Computed values

- CoAl3 (Pm-3m), Ni substituting for Co, 11.1% Ni: DFT-PBEsol density of states within about 0.4 eV of the Fermi level 0.406 states/eV per atom
- SnWS2TeSe (P3m1), neutral Te-on-Sn antisite, 24-atom cell: DFT (r2SCAN) density of states within about 0.4 eV of the Fermi level 0.161 states/eV per atom
- orthorhombic RuIrPtNiAl₄ (Pmmm): DFT-PBE density of states within about 0.4 eV of the Fermi level 0.321 states/eV per atom
- 2H-BaCoO₃ (P6₃/mmc): WC density of states within about 0.4 eV of the Fermi level 0.438 states/eV per atom, spin polarisation near the Fermi level -73.54 %, largest spin moment on one atom 0.781 μB; vs measured: ordered moment 0.53 μB (for Co, by neutron diffraction, on a powder)